Simulation summary

DFT (PBEsol) predicts that Ti₂O₃ (R3̄c) (P = 15 GPa) has a density of states at the Fermi level of 0.394 states/eV per atom. PET-OMAD-S (machine-learned potential) predicts that WMoSrBaO₈ (I4̄) has a bulk modulus of 64 GPa. DFT (PBEsol) predicts that SnZrBa₂O₆ (P4/mmm) has a computed band gap of 2.4 eV. When BaZr0.5Sn0.5O3 (alloy, Pm-3m) is measured, the band gap is 4.2 eV (UV-vis diffuse reflectance at room temperature). optB88-vdW predicts that MoWPb₂O₈ (I4̄) has a computed smallest direct gap of 3.022 eV.